LDA run on CoNiSi4 in R-3m, (11-20) slab, 3.8 Å slab finished: work function = 4.88 eV
WC+SOC run on TaWS4 in Pmma finished: DOS within ~0.4 eV of EF = 0.398 states/eV per atom
rev-vdW-DF2 run on Ge3N4 in I-43d, neutral Ge vacancy, 28-atom cell, Ge-rich (remark: doubtful: it includes the strain energy of another functional's geometry) finished: formation energy E_f = 7.76 eV
PBEsol run on SbNi2AlO6 in R3 finished: max. atomic spin moment ms = 1.497 Bohr magnetons
PET-OMAD-S (machine-learned potential) run on TaVO5 in Pmn21, (100) slab, 3.8 Å slab finished: surface energy = 0.52 J/m²
HSE06@PBE run on 2H-SiC in P63mc, (10-10) surface, 13.3 Å film, hydrogen-capped finished: theoretical smallest valence-to-conduction band gap at the same k-point = 4.026 eV; vs experimental value: bulk SiC (3C, F-43m): smallest direct gap 5.8 eV (X5v-X1c critical point transition, assigned with band calculation, reflectivity)
PET-MAD-S 1.6 (machine-learned potential) run on B4 MgSe, (10-10) slab, 11.0 Å slab finished: surface energy = 0.49 J/m²
r2SCAN+rVV10 run on SnBiSbTe4 in R3m, 2D sheet, number of layers: 1 finished: cleaving energy = 0.31 J/m²
PBE0@PBE run on CdZnSSe in R3m, (11-20) slab, 4.1 Å slab finished: E_vac − E_VBM = 6.96 eV
r²SCAN run on HfZrN in Pmn21, neutral Hf_Zr center, 24-atom supercell finished: DOS within ~0.4 eV of EF = 0.410 states/eV per atom
PBEsol run on Mg2CdSe2S in Cmc21, As_Se center, dopant: As, 25% finished: theoretical widest DOS gap near the Fermi level EF = 1.091 eV, theoretical energy separation between the highest filled and lowest empty states = 0.108 eV
PBEsol run on M'-YTaO4, (010) slab, 16.6 Å slab finished: CBM depth below vacuum = 3.57 eV
SevenNet-l3i5 (machine-learned potential) run on Cs3Bi2Br9 perovskite finished: V/N = 42.4 A^3/atom; vs experimental value: volume 38.79 Å³/atom (diffraction)
PBE run on NiAl in R-3m, (10-10) slab, 5.5 Å slab finished: work function = 4.35 eV; vs experimental value: NiAl (CsCl structure (B2), Pm-3m): work function 4.81 eV ((110) face, photoemission low-energy cutoff)
PET-MAD-S 1.6 (machine-learned potential) run on In2CTe in R3m finished: E_f = 0.34 eV atom⁻¹
HSE06@PBE run on InGaAlAs3 in Cm, (010) slab, 4.1 Å slab finished: theoretical smallest valence-to-conduction band gap at the same k-point = 2.430 eV
SevenNet-0 (machine-learned potential) run on Ti2NBr in P-6m2, C_N center, at a (0001) biaxial strain of -1% (ordered structure's axes), site fraction 1/9 finished: substitution energy = 1.65 eV
r²SCAN run on Na4MgTe2Cl2 in I4/mmm, (100) slab, 11.8 Å slab finished: CBM depth below vacuum = 2.35 eV
r²SCAN run on CrB-type CaSi in Cmcm finished: DOS within ~0.2 eV of EF = 0.381 states/eV per atom
PBEsol run on Al5N2P2As in R3m, neutral N vacancy (site 1 of 2), 30-atom cell, from the pure elements finished: formation energy E_f = 3.19 eV
PBEsol run on Ga5AlSb6 in C222 finished: B0 = 53 GPa
r²SCAN run on TiTaNbAl9 in Fmm2, In_Al center (next to 8 Al, 2 Ta and 2 Ti), dopant: In, 11.1% finished: a-axis lattice constant = 5.464 Å, lattice parameter b = 8.681 Å, c-axis length = 16.40 Å, average nearest-neighbor distance at the 12-coordinate dopant site = 2.869 Å, change in average atomic volume = 3.479 %
PBE run on Bi2AlGaO6 in R3 finished: B0 = 110 GPa
vdW-DF-cx run on Cd2Zn2S3Se in P3m1, neutral S_Se center, pure-element reservoirs, 32-atom supercell (remark: doubtful: it includes the strain energy of another functional's geometry) finished: formation energy E_f = -0.69 eV
MACE-MPA-0 (machine-learned potential) run on Fe2VN3 in P3m1 finished: Hill-averaged shear modulus GH = 28.96 GPa, Hill Young's modulus EH = 79.60 GPa, elastic stiffness coefficient c11 = 171.5 GPa, elastic stiffness coefficient c12 = 122.5 GPa, elastic stiffness coefficient c13 = 57.97 GPa, elastic stiffness coefficient c33 = 149.1 GPa
PW91 run on AuLi3 in Fm-3m, Ni substituting for Au, 1 in 8 finished: DOS within ~0.4 eV of EF = 0.345 states/eV per atom
rev-vdW-DF2 run on PtAu4 in R-3m, Pb substituting for Pt, 1 in 7 (remark: doubtful: it includes the strain energy of another functional's geometry) finished: substitution energy = 0.73 eV
LDA run on rhombohedral Al4C3, (11-20) slab, 6.6 Å slab finished: E_vac − E_VBM = 4.96 eV
PBE+D3(BJ) run on TaS2 in R-3m, sheet, 1 layer finished: cleaving energy = 0.53 J/m²
MACE-MPA-0 (machine-learned potential) run on Sc3Au3Ga8 in C2/m, neutral v_Sc center (18-fold site), pure-element reservoirs, 28-atom supercell finished: formation energy E_f = 2.17 eV
PBEsol run on HfTiSi4 in F222 finished: DOS within ~0.2 eV of EF = 0.345 states/eV per atom
PBE run on Co, slab cut parallel to the (111) plane, slab thickness of about 14 Å finished: a-axis lattice constant = 2.488 Å, mean nearest-neighbour distance = 2.453 Å, thickness between the outermost atoms = 12.09 Å